Computed values

Within HLE17, CSe₂ in P4₂/mnm (at 4 GPa) is found to have a conduction-band effective mass of 0.92 mₑ.

Within GGA-PBEsol, NbCo4Ti5 in P4/mmm (at 6 GPa) (remark: doubtful) is found to have a net magnetic moment μ of 0.00 μB per atom.

Within r2SCAN meta-GGA, NiZn2Ga in P63/mmc is found to have a mass density of 7.847 g/cm³, a mean nearest-neighbor separation of 2.424 Å, a length of lattice vector a of 4.059 Å, a c-axis lattice parameter of 7.689 Å and a mean distance d_avg of the 3 nearest atoms from the Ga site of 2.343 Å.

Measurements on Pb2YSbO6 (C2/c) find a volume of 14.33 Å³/atom (300 K, diffraction). Pb2YSbO6 in Fm-3m was studied in GGA-PBEsol, where its volume equals 14.4 Å³/atom.

TaGe (tantalum germanide) in Cmmm was studied in BLYP, where its N(E) within ~0.4 eV of EF equals 0.922 states/eV per atom.

Within HSE06+D3(BJ), C4H9NO4Se in Pc (at 1.5 GPa) is found to have a computed bandgap energy of 5.13 eV.

C7H6N4O in P-1 was studied in r²SCAN+D4, where its formation energy per atom equals 0.08 eV atom⁻¹.

Within WC, Mg8S5Se2Te in P3m1 is found to have a conduction-band effective mass of 0.23 mₑ.

Within GGA-PBEsol, Ti4CoCu8Al3 in P4/mmm (at 4 GPa) is found to have a N(E) within ~0.4 eV of EF of 0.773 states/eV per atom, a spin polarization ratio near the Fermi energy of -10.50 % and a largest single-site spin moment (m_max) of 1.239 μ_B.

Nb₂PdTe₄ (niobium palladium telluride) in C2/m was studied in HSE06 hybrid DFT, where its N(E) within ~0.2 eV of EF equals 0.415 states/eV per atom.

Within GGA-PBEsol, Sr3Ca3SeTeS4 in C2 is found to have a volume of 26.5 Å³/atom.

Within PBEsol+SOC, intermetallic PrPd₂In in Fm3̄m is found to have a N(E) within ~0.2 eV of EF of 2.212 states/eV per atom, a largest single-site spin moment (m_max) of 1.828 μ_B and a largest absolute orbital contribution to an atom's magnetic moment of 1.645 μ_B.

Sr2FeTaO6 in P4/mmm (+2% biaxial strain in the (001) plane) was studied in r2SCAN meta-GGA, where its net magnetic moment μ equals 0.49 μB per atom.

InTlF₆ (indium thallium fluoride) in R3̄ (on the lattice of InRhF6) was studied in DFT-LDA (remark: doubtful), where its harmonic average of the effective mass of holes over crystal directions equals 2.111 mₑ.

Within GGA-PBEsol, Ba₂Ca₂PBiS in I4mm is found to have a conduction-band effective mass of 0.16 mₑ.

Mg₂C (magnesium carbide) in Fm3̄m (+1% uniaxial strain along [111]) was studied in HSE06 hybrid DFT, where its computed lowest direct bandgap equals 2.301 eV, its strain energy per atom equals 0.626 meV atom⁻¹ and its σ_uniaxial (tensile > 0) equals 1.485 GPa.

K₃ScF₆ (potassium scandium fluoride) in I4/m was studied in PET-MAD-S 1.6+D3(BJ) (machine-learned potential), where its formation energy per atom equals -3.62 eV atom⁻¹.

In experiments on KTaO3 (Pm-3m), the bulk modulus is 235 GPa (cubic perovskite, adiabatic). Within r2SCAN meta-GGA, KTaO3 in Pm-3m (started as P4mm) is found to have a bulk modulus B0 of 210 GPa.

Within DFT-LDA, MoNi₉Sb₂ (molybdenum nickel antimonide) in P4/mmm is found to have a N(E) within ~0.4 eV of EF of 0.969 states/eV per atom.

Within OFR2, intermetallic RhNi₂Cu₂Al₅ in P4mm (+1% biaxial strain in the (001) plane) is found to have a N(E) within ~0.2 eV of EF of 0.365 states/eV per atom.

In₃GaSe₄ (indium gallium selenide) in P3m1 was studied in rev-vdW-DF2, where its volume equals 28.6 Å³/atom.

Zr₃Se₅Te in R3 (-3% biaxial strain in the (0001) plane) was studied in rev-vdW-DF2, where its N(E) within ~0.2 eV of EF equals 0.193 states/eV per atom, its strain energy per atom equals 17.29 meV atom⁻¹ and its average in-plane normal stress (+ tensile, − compressive) equals -3.595 GPa.

TiVCSi in P3̄m1 was studied in LDA (VWN), where its N(E) within ~0.2 eV of EF equals 0.448 states/eV per atom.

Within rev-vdW-DF2, ZrPtSe₃Te in Cm (at 0.5 GPa) is found to have a N(E) within ~0.2 eV of EF of 0.276 states/eV per atom.

Within r2SCAN meta-GGA, Ba₂Ca₂Zn₂AsPBi₂ in Cm is found to have a harmonic average of the effective mass of holes over crystal directions of 0.158 mₑ.

Within rev-vdW-DF2, TaNbPtS₆ (tantalum niobium platinum sulfide) in Cm is found to have a volume of 20.2 Å³/atom.

Within HSE06 hybrid DFT, PbSrPBr in R3m (+1.5% uniaxial strain along [1-100]) is found to have a computed bandgap energy of 1.93 eV.

PbMgZn₂Te₄ (lead magnesium zinc telluride) in P3m1 was studied in HSE12, where its computed lowest direct bandgap equals 2.251 eV, its harmonic average of the effective mass of holes over crystal directions equals 0.540 mₑ and its optical transition energy (median) equals 4.953 eV.

Within r2SCAN meta-GGA, In₂Ga₂BAs₅ in R3m is found to have a volume of 23.3 Å³/atom.

Cu₂HgSiS₄ in I4̄2m (at 6 GPa) was studied in HSE06 hybrid DFT, where its computed bandgap energy equals 1.85 eV.

Al₂Br₃I₃ in P6̄ (at 3 GPa) was studied in SCAN+rVV10, where its volume equals 31.6 Å³/atom.

Within r2SCAN meta-GGA, intermetallic TaCu₆Al₅ in Cmmm is found to have a maximum distance from Ta to its first-shell neighbors of 3.148 Å.